First-principles data

Compound & Space group & Case & Method & Remark & Result & experiment \\
\hline
rock-salt BaTe(1 1 0) & - & 4.9 Å film & PBEsol & - & γ$_{surf}$ 0.47 J/m2 & - \\
EuTe(0 0 1) & Fm$\bar{3}$m & 12.7 Å film & PBEsol & - & γ$_{surf}$ 0.41 J/m2 & - \\
orthorhombic tridymite (SiO$_{2}$) & C222$_{1}$ & - & PBE & - & unit-cell parameter a 5.042 Å; b lattice parameter 8.898 Å; c lattice constant 8.397 Å & a = 5.034, b = 8.755, c = 8.212 Å (diffraction, on the paper's own axes) \\
LiPN2 & I-42d & (110) surface, 4.8 Å film & PBE & - & γ$_{surf}$ 1.80 J/m2 & - \\
AgCu & P4/nmm & (001) surface, 14.3 Å film & r2SCAN & - & average nearest-neighbor distance 2.591 Å; height difference between the highest and lowest nuclei in the film 12.41 Å; min. internuclear distance 2.488 Å & - \\
ZrO2 & Pnma & (010) surface, 3.4 Å film & PBE0@PBE & - & E$_{vac}$ − E$_{CBM}$ 1.65 eV & ZrO2 (phase not stated): electron affinity 2.4 eV \\
NbWS3Se & P3m1 & Ta substituting for W, 1 in 4 & PBE+D3(BJ) & doubtful & near-Fermi-level density of states (DOS, window half-width ≈ 0.4 eV) 0.497 states/eV per atom & - \\
NbGe2 & P6222 & - & SCAN & - & near-Fermi-level density of states (DOS, window half-width ≈ 0.4 eV) 0.351 states/eV per atom & - \\